DFT results

Task: estimate the SG4 result for ordered In₂.₅Ga₀.₅N₂As (space group P1, triclinic).
Answer: density of states within about 0.4 eV of the Fermi energy 0.076 states/eV per atom

Q: What does DFT-PBEsol give for a neutral O monovacancy (V_O) (site 3 of 4) in WTi₂IrO₈ (space group Cmm2, orthorhombic) (24-atom cell)?
A: The density of states within about 0.4 eV of the Fermi energy is 0.146 states/eV per atom.

Task: estimate the DFT-PBEsol result for Pt substituting for Pd (Pt_Pd) (5-fold site) in Sr₂Pd₃AlSi₄ (space group C222, orthorhombic) (1 in 9).
Answer: density of states within about 0.4 eV of the Fermi energy 0.367 states/eV per atom

Task: estimate the r²SCAN+SOC result for K substituting for Sr in BaSrPtZn (space group R3m) (1 in 7).
Answer: density of states within about 0.4 eV of the Fermi energy 0.669 states/eV per atom

Task: estimate the DFT-r2SCAN result for EuCu₂Ge₂ (space group Fmmm, orthorhombic).
Answer: density of states within about 0.4 eV of the Fermi energy 1.324 states/eV per atom, spin polarization P close to the Fermi level 77.79 % and max. atomic spin moment ms 6.396 Bohr magnetons
In the lab, EuCu2Ge2 (I4/mmm) shows an ordered moment of 6.7 μB (polycrystal, for Eu, 5 K, neutron powder diffraction).

Task: estimate the DFT-r2SCAN result for TiMo6Al (space group C2/m).
Answer: density of states within about 0.4 eV of the Fermi energy 0.693 states/eV per atom

Task: estimate the DFT-PBEsol result for Ru substituting for Al (Ru_Al) (site 2 of 2) in D022 vanadium trialuminide (1 in 27).
Answer: density of states within about 0.4 eV of the Fermi energy 0.519 states/eV per atom

Task: estimate the r²SCAN+D3(BJ) result for As substituting for S (site 5 of 6) in ZrNbSnS6 (space group P3m1) (1 in 24).
Answer: density of states within about 0.4 eV of the Fermi energy 0.313 states/eV per atom